According to B3PW91, hexagonal La2YScO6 (P-6m2) (-1% uniaxial strain along [0001]) has a calculated band gap of 3.4 eV. According to r2SCAN meta-GGA, monoclinic ordered Sr2Mg0.5Zn0.5Sb2 (Cm) (-0.75% biaxial strain in the (001) plane) has a calculated band gap of 1.0 eV. At the HSE06 hybrid DFT level, monoclinic Sr2ZnN2O8 (C2/m) shows a calculated band gap of 5.0 eV. According to r2SCAN meta-GGA, tetragonal VCuIn2 (P4/mmm) has a calculated band gap of 0.0 eV. According to DFT (PBEsol), rhombohedral Cd3Pb4S3Se4 (R3m) has a calculated band gap of 0.4 eV. At the HSE12 level, tetragonal YRu4Si6 (I-42m) shows a calculated band gap of 0.0 eV. According to HSE06 hybrid DFT, hexagonal LiZnGe (P63/mmc) has a calculated band gap of 0.0 eV. At the r2SCAN meta-GGA level, CsMnVF6 (P-31m) shows a calculated band gap of 0.0 eV. At the mBJ level, LuAgO2 (P63/mmc) shows a calculated band gap of 2.9 eV. According to TPSS, AlB2-type YSi2 (+2% uniaxial strain along [0001], other dimensions held) has a calculated band gap of 0.0 eV. When unstrained YSi2 (phase not stated) is measured, the band gap is 0 eV (metallic, no gap). According to HISS, CuGeF4 (C2/c) (at 3 GPa) has a calculated band gap of 4.1 eV. At the HSE06 hybrid DFT level, trigonal CrCo3Sb4 (P-3m1) (spins up-up-down) shows a calculated band gap of 0.0 eV. According to HSEsol, Sr4Zr3TiO12 (P4/mmm) (at 2 GPa) has a calculated band gap of 3.3 eV. According to HSE06 hybrid DFT, rhombohedral MgZnPt3Si (R3m) has a calculated band gap of 0.0 eV. At the HSE06 hybrid DFT level, monoclinic SrN6 (P21/m) (on the lattice of BaN6) shows a calculated band gap of 5.3 eV. According to HSE06 hybrid DFT, hexagonal UPtGa (P-62m) has a calculated band gap of 0.0 eV. In the lab, it shows a band gap of 0 eV (ZrNiAl type, a metal, no gap). According to HSE06 hybrid DFT, monoclinic TlRbLi2TeSe (Pm) (+1.5% biaxial strain in the (001) plane) has a calculated band gap of 2.1 eV. At the mBJ level, rhombohedral Pb2BiNbO6 (R3) shows a calculated band gap of 2.8 eV. At the B1WC level, rhombohedral SrMg2P2O8 (R-3) (on the lattice of SrMg2As2O8) shows a calculated band gap of 6.5 eV. According to rVV10, orthorhombic CS2 (Cmce) (at 4 GPa) has a calculated band gap of 2.0 eV. According to HSE12, monoclinic ordered In0.625Ga0.375Bi (C2/m) has a calculated band gap of 0.0 eV. At the r2SCAN meta-GGA level, Sc5Ag4Tl (P4/mmm) shows a calculated band gap of 0.0 eV. At the HSE06 hybrid DFT level, Mn2CoZn (F-43m) (remark: not the ground state) shows a calculated band gap of 0.0 eV. At the rev-vdW-DF2 level, orthorhombic F (Fmmm) (at 4 GPa) shows a calculated band gap of 1.5 eV. According to TASK, orthorhombic BAl6P2As5 (Imm2) (+1% biaxial strain in the (001) plane, other dimensions held) has a calculated band gap of 1.3 eV. According to TM, hexagonal LaPtGe (P63/mmc) (on the lattice of LaCuGe) has a calculated band gap of 0.0 eV. In the lab, unstrained LaPtGe (I41md) shows a band gap of 0 eV (a metal, no gap). According to optB88-vdW, cubic V2Si2O7 (Fd-3m) has a calculated band gap of 0.8 eV. According to DD-r²SCANH, SbSeBr (P63mc) has a calculated band gap of 1.6 eV. Experiment gives SbSeBr (SbSI type, Pnma) a band gap of 1.84 eV. At the HSE06 hybrid DFT level, monoclinic Hf2SnSe6 (C2/m) shows a calculated band gap of 1.0 eV. At the DFT (PBEsol) level, tetragonal Hf2RhHg3 (P4mm) shows a calculated band gap of 0.0 eV. At the HSE12 level, monoclinic ScO2 (C2/m) (+2.4% biaxial strain in the (001) plane) shows a calculated band gap of 5.8 eV. At the HSE06 hybrid DFT level, TiRh (P4/mmm) shows a calculated band gap of 0.0 eV. When TiRh (phase not stated) is measured, the band gap is 0 eV (a metal, no gap).